Q: What does HSE06 with spin-orbit coupling give for Mg2CdP2 in I-42d?
A: The theoretical band gap is 2.0 eV.

Task: estimate the r2SCAN+U result for CuBeO2 in #131.
Answer: theoretical band gap 1.7 eV

Q: What does HSE06 give for Li3GeBO5 in #33?
A: The theoretical band gap is 6.7 eV.

Task: estimate the HSE06 result for ZnSbO3Cl in R-3.
Answer: theoretical band gap 1.7 eV

Task: estimate the HSE06 result for Mn5FeCr6N12 in Cmmm.
Answer: theoretical band gap 0.0 eV

Q: What does HSE06 give for Dy15Mg2I16Cl31 in P1 (remark: 4f levels left out)?
A: The theoretical band gap is 2.5 eV.

Task: estimate the r2SCAN result for ScHf2Nb2Hg2B8 in #164 (no spin).
Answer: theoretical band gap 0.0 eV

Task: estimate the HSE06 result for Nb7Mo4ReO32 in #1.
Answer: theoretical band gap 1.2 eV

Task: estimate the HSE06 result for CaHfTeO6 in P312.
Answer: theoretical band gap 4.7 eV

Q: What does HSE06 give for Ag3TaSe4 in #215?
A: The theoretical band gap is 2.5 eV.

Q: What does r2SCAN give for CrZr15O7N17 in P1?
A: The theoretical band gap is 0.8 eV.

Q: What does HSE06+D3 give for K4Na2(O2)3 in Pbca?
A: The theoretical band gap is 4.2 eV.

Q: What does r2SCAN+rVV10 give for Th3As4 in #62?
A: The theoretical band gap is 0.0 eV.
Measurements on Th3As4 (I-43d) find a band gap of 0.43 eV (experimental value quoted from the Gmelin handbook).

Q: What does evGW0 give for GaAlSb2 in I-42d?
A: The theoretical band gap is 1.6 eV.

Q: What does r2SCAN give for Li4Mg24Zn8Hf3O40 in #1?
A: The theoretical band gap is 4.2 eV.

Q: What does r2SCAN give for ZrTiCu2GeSi in #107?
A: The theoretical band gap is 0.0 eV.